Within r2SCAN, the In$_{2}$SnS (110) surface [I$\bar{4}$2d] (thickness t = 4.4 Å) is found to have a calculated band gap of 1.3 eV. Within WC, Mo$_{2}$V$_{3}$Co [R$\bar{3}$m] is found to have a calculated band gap of 0.0 eV. the YCu$_{2}$Zn (100) surface [Pnma] (thickness t = 6.8 Å) was studied in HSE12+SOC, where its calculated band gap equals 0.0 eV. the In$_{2}$AuCoSb$_{2}$ (11$\bar{2}$0) surface [R$\bar{3}$m] (thickness t = 8.9 Å) was studied in HSE06, where its calculated band gap equals 0.0 eV. When bulk La2CrO6 (C2/c) is measured, the band gap is 2.39 eV (powder, diffuse reflectance absorption edge). the La$_{2}$CrO$_{6}$ (001) surface [C2/c] (thickness t = 8.0 Å) was studied in HSE06, where its calculated band gap equals 3.6 eV. Within r2SCAN, the V$_{9}$Cu (010) surface [Cmmm] (thickness t = 5.9 Å) is found to have a calculated band gap of 0.0 eV. Within LDA, Sc$_{5}$SnBi$_{4}$ [I4/m] is found to have a calculated band gap of 0.0 eV. Within HSE06, the BaPt$_{4}$B$_{4}$ (001) surface [I4/m] (thickness t = 7.0 Å) is found to have a calculated band gap of 0.0 eV. the ordered Cd$_{0.8}$Hg$_{0.2}$S$_{0.8}$Se$_{0.2}$ (010) surface [Cm] (thickness t = 4.2 Å) was studied in HSE06, where its calculated band gap equals 2.8 eV. TiTa$_{2}$W$_{2}$Mo$_{4}$ [C2/m] was studied in HSE06, where its calculated band gap equals 0.0 eV. the BaPdZnSb$_{2}$ (110) surface [P4/nmm] (thickness t = 4.8 Å) was studied in HSE06, where its calculated band gap equals 0.0 eV. Sr6Pt2Au [P-31m] was studied in HSE06, where its calculated band gap equals 0.0 eV.